DFT results

FeMnPb2O6 (P4/mmm); GGA-PBEsol; magnetic moment: 0.63 μB per atom
VNb2TaO10 (Pm), uniaxial strain ∥ [100]: +1.5%; r2SCAN+D3(BJ); computed energy band gap: 1.98 eV
Sn4S7Se (R3m); optB88-vdW (remark: doubtful: it includes the strain energy of another functional's geometry); formation energy per atom: -0.43 eV per atom
Pt2Si (P63/mmc); SevenNet-0 (machine-learned potential) (remark: doubtful: it relaxed to a cell whose proportions differ from the given one's by over 8%); mean atomic volume: 14.8 Å³/atom; vs experiment: Pt2Si (I4/mmm): volume = 15.49 Å³/atom (diffraction)
ordered In0.6Al0.4P (R3m); GGA-PBE; unit cell dimension a: 4.081 Å; c-axis lattice parameter: 50.08 Å; ρ_calc: 3.816 g/cc; average nearest-neighbor distance: 2.455 Å; minimum distance from In to its nearest neighbors: 2.535 Å; distance from indium to the furthest atom in its first coordination sphere: 2.585 Å
O2-CoLiO2 (P6_3mc), -2.25% (0001) biaxial strain; GGA-PBE; computed energy band gap: 1.21 eV
ordered Hf0.5Zr0.5Se2 (I-4m2), uniaxial strain ∥ [001]: +1.5%; GGA-PBEsol; energy relative to the unstrained structure: 0.619 meV per atom; uniaxial stress (tension positive): 0.588 GPa
rutile SnO2 (P4_2/mnm), (110) plane strained biaxially by +1.5%, remaining dimensions unchanged; HSE; computed smallest valence-to-conduction band gap at the same k-point: 2.063 eV; vs experiment: SnO2 (P42/mnm): band gap = 3.7 eV (n-type)
L10 NiPd; LDA; electronic DOS in a window of about ±0.2 eV centered on the Fermi energy: 1.684 states/eV per atom; avg. Fermi velocity vF: 2.837 10⁵ m/s; spin polarization ratio near the Fermi energy: -72.43 %; maximum site-projected spin moment: 0.765 μ_B
wurtzite AlAs; MACE-MPA-0 (machine-learned potential); bulk modulus B: 86 GPa; vs experiment: AlAs (F-43m): bulk modulus = 78.1 GPa
Mn2CrPO7 (Cm); PBE+U; mean atomic volume: 12.0 Å³/atom
ScLaO3 (R-3c), at a pressure of 4 GPa; LDA; mean atomic volume: 12.5 Å³/atom; vs experiment: ScLaO3 (Pnma) at ambient pressure: volume = 13.31 Å³/atom (diffraction)